r2SCAN+rVV10 gives CuZn2 (Cmcm) an atomic volume of 13 Å³/atom.
DFT (r2SCAN) predicts that YCuF4 (P4/nbm) has a net magnetization of 0.0 μ_B/atom.
evGW0 predicts that rhombohedral Ga₂MgS₂Se₂ (R3̄m) has a theoretical band gap Eg of 3.1 eV.
DFT (r2SCAN) gives rhombohedral N₂NbY (R3m) a D_calc of 7.05 g/cm3, an energy above the lowest-energy combination of other phases of 136 meV atom⁻¹ and a cohesion energy of 6.55 eV atom⁻¹.
DFT-PBEsol predicts that rhombohedral Sc₂NbMo₂C₄H (R3m) has an atomic volume of 11 Å³/atom.
Boltzmann equation in PET-MAD, on a structure that the potential relaxed and DFT didn't gives VPtAl (F-43m) (temperature: 300) an off-diagonal fraction κOD/κL at 300 K (phonon Boltzmann transport, MLFF) of 0.53 %, a 4ph share of the total scattering rate of heat-carrying phonons at 300 K (phonon BTE with an ML potential) of 4.2 %, a cutoff MFP giving half of the total lattice thermal conductivity at 300 K by the BTE with a machine-learned force field of 243.5 nm, an a-axis lattice thermal conductivity at 300 K (BTE, machine-learned potential) of 25.26 W/m-K, a κ_lat along the b axis at 300 K from the phonon Boltzmann equation with a machine-learned potential of 25.26 W/m-K and a κL along c at 300 K (MLIP-BTE) of 25.26 W/m-K.
Measurements on GeMnO3 (R-3) find an ordered moment of 4.6 μB (for Mn, 4.2 K, time-of-flight neutron powder diffraction). r2SCAN+U predicts that ilmenite-type GeMnO₃ has a largest site-resolved magnetic moment of 4.16 μ_B, a saturation magnetization of 0.00 T and an energy by which FM order is favored over the best competing order of -41 meV per magnetic atom.
Boltzmann equation in r2SCAN gives monoclinic O₄TiZr (P2/c) (temperature: 300) an average κL at 300 K (BTE, r2SCAN) of 6.47 W/m-K, a κ_lat along the lowest-conductivity axis (T = 300 K, r²SCAN) of 4.65 W/m-K, a r2SCAN anisotropy ratio (max/min) of the lattice thermal conductivity κL at 300 K of 1.7, a mean relative phonon linewidth at 300 K (r2SCAN) of 2.4 % and a coherence fraction κC/(κP + κC) at 300 K from r2SCAN BTE calculations of 9.38 %.
In the lab, O3Ti2 (corundum, R-3c) shows a density of 4.49 g/cm³. r2SCAN+U predicts that orthorhombic O₃Ti₂ (Immm) has a D_calc of 4.23 g/cm3 and an energy above the lowest-energy combination of other phases of -40 meV atom⁻¹.
r2SCAN, for the best-conducting or the mean polarisation gives Tb12P3Se10 (R-3m) an energy of the first plasmon for the polarisation of highest conductivity or averaged over polarisations of 1.88 eV.
DFT (r2SCAN) predicts that monoclinic CrNO₂Ti (Cc) (temperature: 300) has a 4-phonon to total scattering rate ratio for heat-carrying modes (phonon BTE, r2SCAN, 300 K) of 2.8 % and a phonon mean free path at 50% cumulative lattice thermal conductivity at 300 K (BTE, r2SCAN) of 58.1 nm.
hybrid DFT (HSE06) predicts that AgScTe2 (C2/m) has a theoretical direct band gap of 1.33 eV, a D_calc of 5.77 g/cm3 and an energy above the lowest-energy combination of other phases of -14 meV atom⁻¹.
r2SCAN's bands fitted to HSE06's (with spin-orbit coupling) predicts that monoclinic AlNaSn₅ (P2₁) has a HSE06+SOC band gap of the bands used of 0.66 eV.
DFT (r2SCAN) predicts that rhombohedral Al₃N₁₆Zr₁₀ (R3̄m) has a G of 125 GPa and a Young's modulus E of 315 GPa.
r2SCAN+U predicts that orthorhombic Ba₃Cu₂₆O₁₆ (C222) has a G of 8 GPa and a Young's modulus E of 23 GPa.
r2SCAN+rVV10 predicts that the (1 0 2) surface plane of tetragonal CuGe₂InN₄ (I4̄) has a γ_surf of 2.0 J m-2.
DFT-PBEsol gives the (01-18) surface of TiWRe2 (R-3m) a γ_surf of 3.5 J m-2.
DFT (r2SCAN) gives orthorhombic Mo₃O₈ (Cmmm) a D_calc of 4.72 g/cm3, an energy above the lowest-energy combination of other phases of 32 meV atom⁻¹, a cohesion energy of 5.68 eV atom⁻¹ and a DOS at the Fermi level of 0.24 per eV per atom.
DFT (r2SCAN) predicts that GaP3N6 (Fdd2) has a lattice contribution to the thermal conductivity along a at 300 K (Boltzmann transport, r2SCAN functional) of 21.11 W/m-K, a κph(300 K) parallel to b from the Peierls–Boltzmann equation at the r²SCAN level of 15.54 W/m-K, a κL along c at 300 K (r2SCAN-BTE) of 28.13 W/m-K, a phonon mean free path at 50% cumulative lattice thermal conductivity at 300 K (BTE, r2SCAN) of 131.9 nm, a directionally averaged lattice thermal conductivity κl at 300 K for a monoisotopic composition (Peierls–Boltzmann equation, r2SCAN) of 21.88 W/m-K and a 4-phonon to total scattering rate ratio for heat-carrying modes (phonon BTE, r2SCAN, 300 K) of 3.9 %.
hybrid DFT (HSE06) predicts that rhombohedral BiO₃Sc (R3̄) has a theoretical direct band gap of 3.17 eV.
r2SCAN, from the optical spectrum gives trigonal KO₉Sr₂Ta₃ (P3̄m1) a free-carrier plasma frequency ωp of 4.10 eV.
DFT (r2SCAN) gives monoclinic CaMg₅N₆O₂Ta₂ (Pc) (NM calculation) an atomic volume of 11 Å³/atom.
r2SCAN, with a whole hole gives β-VO(PO4) (Pnma) (element: O, hole: whole) a first inflection point of the O K-edge with a full core hole of 530.3 eV, a position of the first O K-edge XANES peak (full core hole) of 530.7 eV, a full-core-hole (FCH) O 1s photoabsorption cross section at the lowest-energy peak of 0.705 Mb and an energy of the strongest O K-edge peak (full core hole) of 537.8 eV.
HSE06, with r2SCAN's spin-orbit correction predicts that monoclinic La₂Mo₃O₁₂ (C2/c) has a theoretical band gap energy Eg of the photodiode material of 5.26 eV.
DFT (r2SCAN) predicts that monoclinic Hg₃O₆V₂ (P2₁/c) has an ion-clamped dielectric constant (r²SCAN) of 6.84.
DFT (r2SCAN) predicts that hexagonal BiPb (P6₃/mmc) has a D_calc of 10.11 g/cm3, a cohesion energy of 2.47 eV atom⁻¹ and a DOS at the Fermi level of 0.595 per eV per atom.
DFT (r2SCAN) predicts that Tl2Pb2O3 (I213) has a D_calc of 7.31 g/cm3, an energy above the lowest-energy combination of other phases of 45 meV atom⁻¹ and a cohesion energy of 3.57 eV atom⁻¹.
r2SCAN+rVV10 predicts that hexagonal As₃S₃Si₃TeW₂ (P6̄) has an E_f of -0.4 eV atom⁻¹.
Experimentally, Mo0.25W0.75S2 (alloy, P63/mmc) has a band gap of 2.27 eV (1 layer, 300 K, scanning tunnelling spectroscopy). hybrid DFT (HSE06) gives hexagonal MoS₈W₃ (P6̄m2) a theoretical band gap Eg of 1.3 eV.
r2SCAN+rVV10 gives Cd4TeSe3 (Pmm2) a D_calc of 5.66 g/cm3, an energy above the lowest-energy combination of other phases of 8 meV atom⁻¹ and a cohesion energy of 2.66 eV atom⁻¹.
r2SCAN's bands fitted to HSE06's (with spin-orbit coupling) gives CaCdO2 (Fd-3m) (temperature: 600, bands: hse06, doping: 21) a band gap Eg used in the calculation (HSE06 including spin–orbit interaction, overlap counted as negative) of 3.41 eV.
As measured, BiCuS2 (Pnma) has a band gap of 1.65 eV. hybrid DFT (HSE06) predicts that emplectite (BiCuS₂) has a theoretical direct band gap of 1.49 eV.